{"compound": "LN-type ZnSnO₃", "system": "indium-on-zinc substitution, 1 in every 8 substituted", "measured": "undoped ZnSnO3 (R3c): band gap = 3.4 eV", "method": "HSE06", "computed largest gap near EF [eV]": 2.595, "computed HOMO-LUMO energy gap ΔEHL [eV]": 0.000}
{"compound": "Ta2O5", "space_group": "Cmmm", "system": "In substituting for Ta, 1 in 12", "measured": "undoped Ta2O5 (phase not stated): band gap = 4.0 eV (approximate)", "method": "HSE06", "computed largest gap near EF [eV]": 3.697, "computed HOMO-LUMO energy gap ΔEHL [eV]": 0.000}
{"compound": "lead tin sulfide Pb₄SnS₅", "space_group": "C2/m, monoclinic", "system": "neutral sulfur interstitial, supercell size: 30 atoms", "measured": "undoped Pb0.8Sn0.2S (alloy, Pnma): band gap = 1.22 eV (295 K, diffuse reflectance)", "method": "HSE06", "computed largest gap near EF [eV]": 0.983, "computed HOMO-LUMO energy gap ΔEHL [eV]": 0.983}
{"compound": "CuAu-ordered CuInS₂", "system": "antimony-on-indium substitution, Sb doping level: 12.5%", "measured": "undoped CuInS2 (chalcopyrite, I-42d): band gap = 1.55 eV (direct)", "method": "r2SCAN", "computed largest gap near EF [eV]": 0.755, "computed HOMO-LUMO energy gap ΔEHL [eV]": 0.755}
{"compound": "Mg₇PTe₈", "space_group": "P1, triclinic", "system": "pair arrangement: intermediate", "method": "DD-r2SCANH", "computed largest gap near EF [eV]": 2.057, "computed HOMO-LUMO energy gap ΔEHL [eV]": 2.057}
{"compound": "α-Si₃N₄", "system": "zinc-on-silicon substitution (site 1 of 2), 1 in every 12 substituted", "measured": "undoped Si3N4 (P31c): optical gap = 5.6 eV (powder, diffuse reflectance edge)", "method": "SOGGA", "remark": "doubtful: the moment doesn't fit the electron count, so bands are partly filled on this k-mesh", "computed largest gap near EF [eV]": 4.120, "computed HOMO-LUMO energy gap ΔEHL [eV]": 0.000}
{"compound": "Ag₂GeS₃", "space_group": "Cmc2₁, orthorhombic", "measured": "band gap = 2.04 eV (powder, UV-vis diffuse reflectance)", "method": "HSE06", "computed largest gap near EF [eV]": 1.641, "computed HOMO-LUMO energy gap ΔEHL [eV]": 1.641}
{"compound": "MgGeAs₂", "space_group": "I-42d, tetragonal", "system": "platinum-on-magnesium substitution, 1 in every 8 substituted", "method": "HSE06", "remark": "doubtful", "computed largest gap near EF [eV]": 0.421}
{"compound": "lanthanum tungsten oxide La₂W₃O₁₂", "space_group": "C2/c, monoclinic", "method": "BLYP", "computed largest gap near EF [eV]": 3.828, "computed HOMO-LUMO energy gap ΔEHL [eV]": 3.828}
{"compound": "Mg2Zn3SSe4", "space_group": "Imm2", "system": "Be substituting for Mg (next to 4 Se), 1 in 10", "method": "HSE06", "computed largest gap near EF [eV]": 2.839, "computed HOMO-LUMO energy gap ΔEHL [eV]": 2.839}
{"compound": "lead tin sulfide PbSn₂S₃", "space_group": "P-3m1, trigonal", "system": "antimony-on-lead substitution, 1 in every 4 substituted", "method": "HSE06", "computed largest gap near EF [eV]": 0.227, "computed HOMO-LUMO energy gap ΔEHL [eV]": 0.000}
{"compound": "hexagonal BaTiO₃", "system": "hafnium-on-titanium substitution (site 1 of 2), 1 in every 6 substituted", "measured": "BaTiO3 (P4mm): band gap = 3.2 eV (undoped)", "method": "r2SCAN", "computed largest gap near EF [eV]": 2.370, "computed HOMO-LUMO energy gap ΔEHL [eV]": 2.370}
{"compound": "indium bismuth telluride InBiTe", "space_group": "Pnma, orthorhombic", "system": "antimony-on-tellurium substitution, Sb doping level: 12.5%", "method": "TASK", "remark": "doubtful", "computed largest gap near EF [eV]": 1.000}
{"compound": "Ga₄Al₄PAs₇", "space_group": "R3, rhombohedral", "system": "indium-on-aluminum substitution (site 2 of 2), 1 in every 8 substituted", "method": "QSGW", "computed largest gap near EF [eV]": 0.598, "computed HOMO-LUMO energy gap ΔEHL [eV]": 0.598}
{"compound": "wolframite-type ScTaO4", "space_group": "P2/c", "system": "Hf substituting for Ta, 25% Hf", "method": "PBEsol", "computed largest gap near EF [eV]": 4.062, "computed HOMO-LUMO energy gap ΔEHL [eV]": 0.000}
{"compound": "Zn₈SSeTe₆", "space_group": "Pmm2, orthorhombic", "system": "neutral tellurium interstitial, supercell size: 32 atoms", "method": "MN12-SX", "computed largest gap near EF [eV]": 2.119, "computed HOMO-LUMO energy gap ΔEHL [eV]": 2.119}
{"compound": "MgZn3Se2Te2", "space_group": "P3m1", "system": "Sb substituting for Zn (next to 1 Se and 3 Te), 1 in 12", "method": "DD-RSH-CAM", "remark": "doubtful", "computed largest gap near EF [eV]": 0.829, "total spin magnetic moment of the cell [μ_B]": 0.999, "highest spin magnetic moment among all atomic sites [μ_B]": 0.385}
{"compound": "VBr2", "space_group": "P-3m1", "system": "neutral Br interstitial, 27-atom cell", "method": "rVV10", "remark": "not the ground state", "computed largest gap near EF [eV]": 0.553, "computed HOMO-LUMO energy gap ΔEHL [eV]": 0.253}
{"compound": "β-AgAlO₂", "system": "selenium-on-silver substitution, 1 in every 8 substituted", "measured": "AgAlO2 (Pna21): optical gap = 2.8 eV (give or take 0.1, at an unstated temperature, by diffuse reflectance, on a powder)", "method": "HSE06", "computed largest gap near EF [eV]": 1.533, "computed HOMO-LUMO energy gap ΔEHL [eV]": 1.533, "total spin magnetic moment of the cell [μ_B]": 1, "highest spin magnetic moment among all atomic sites [μ_B]": 0.390}
{"compound": "cesium silver indium chloride Cs₂AgInCl₆", "space_group": "I4/mmm, tetragonal", "system": "tellurium-on-chlorine substitution, 1 in every 18 substituted", "method": "HSE06", "computed largest gap near EF [eV]": 0.825, "computed HOMO-LUMO energy gap ΔEHL [eV]": 0.000, "total spin magnetic moment of the cell [μ_B]": 1, "highest spin magnetic moment among all atomic sites [μ_B]": 0.589}
{"compound": "Cd₂HgSeTe₂", "space_group": "Cmc2₁, orthorhombic", "system": "phosphorus-on-selenium substitution, 1 in every 6 substituted", "method": "HSE06", "computed largest gap near EF [eV]": 0.944, "computed HOMO-LUMO energy gap ΔEHL [eV]": 0.000}
{"compound": "CoPbO₆At", "space_group": "P312, trigonal", "method": "M06-SX", "remark": "doubtful", "computed largest gap near EF [eV]": 1.525}
{"compound": "lanthanum lutetium tantalum oxide LaLu₂TaO₇", "space_group": "Cmcm, orthorhombic", "system": "tungsten-on-tantalum substitution, 1 in every 4 substituted", "method": "HISS", "remark": "doubtful", "computed largest gap near EF [eV]": 2.794}
{"compound": "ilmenite NiTiO₃", "space_group": "R-3, rhombohedral", "system": "rhodium-on-nickel substitution, 1 in every 8 substituted", "method": "mTASK", "remark": "not the ground state", "computed largest gap near EF [eV]": 1.517, "computed HOMO-LUMO energy gap ΔEHL [eV]": 0.000}
{"compound": "magnesium cadmium zinc oxide MgCd₂Zn₃O₆", "space_group": "Pm, monoclinic", "system": "mercury-on-cadmium substitution (site 1 of 2), 1 in every 4 substituted", "method": "HISS", "computed largest gap near EF [eV]": 2.290, "computed HOMO-LUMO energy gap ΔEHL [eV]": 2.290}
{"compound": "Cd₆SSe₅", "space_group": "P31m, trigonal", "system": "neutral sulfur-on-selenium antisite (site 1 of 2), supercell size: 36 atoms", "method": "HISS+SOC", "computed largest gap near EF [eV]": 1.954, "computed HOMO-LUMO energy gap ΔEHL [eV]": 1.954}
{"compound": "potassium gallium chromium oxide KGaCr₂O₈", "space_group": "C2/m, monoclinic", "system": "sulfur-on-oxygen substitution (site 1 of 3), 1 in every 24 substituted", "method": "PBEsol", "computed largest gap near EF [eV]": 1.540, "computed HOMO-LUMO energy gap ΔEHL [eV]": 1.540}
{"compound": "Ca4PAsBr2", "space_group": "P2/m", "method": "DD-PBE0", "computed largest gap near EF [eV]": 2.451, "computed HOMO-LUMO energy gap ΔEHL [eV]": 2.451}
{"compound": "scandium indium gallium nitride Sc₅In₂GaN₈", "space_group": "Cm, monoclinic", "system": "oxygen-on-nitrogen substitution (site 7 of 8), 1 in every 32 substituted", "method": "HSE06", "remark": "doubtful: the cell isn't fully relaxed", "computed largest gap near EF [eV]": 2.288, "computed HOMO-LUMO energy gap ΔEHL [eV]": 0.000}
{"compound": "Mo2SSe3", "space_group": "Pmm2", "system": "neutral Se vacancy (site 3 of 3), 48-atom cell", "method": "HSE06", "computed largest gap near EF [eV]": 1.193, "computed HOMO-LUMO energy gap ΔEHL [eV]": 1.193}
{"compound": "Mg₂Cd₃S₄Se", "space_group": "Imm2, orthorhombic", "method": "r2SCANh", "computed largest gap near EF [eV]": 2.718, "computed HOMO-LUMO energy gap ΔEHL [eV]": 2.718}
{"compound": "AcOBr", "space_group": "P4/nmm, tetragonal", "method": "HSE06", "computed largest gap near EF [eV]": 5.349, "computed HOMO-LUMO energy gap ΔEHL [eV]": 5.349}